DFT results

| formula | space group | case | method | result | measured |
|---|---|---|---|---|---|
| CsCl-type RuSc | - | - | r2SCANh | ΔHf -0.63 eV/atom | formation enthalpy = -89 kJ/mol, or -0.461 eV per atom (give or take 0.023, by direct synthesis calorimetry) |
| B2 AlSc | - | - | HSE06 | volume 19.1 Å^3/atom | - |
| orthoferrite YFeO3 | - | - | PBE | static dielectric constant 54.6 | - |
| calcium iodide (CaI2) | No. 164 | on the r2SCAN+rVV10 structure | an optimally tuned hybrid with spin-orbit coupling | computed smallest direct gap 6.34 eV | - |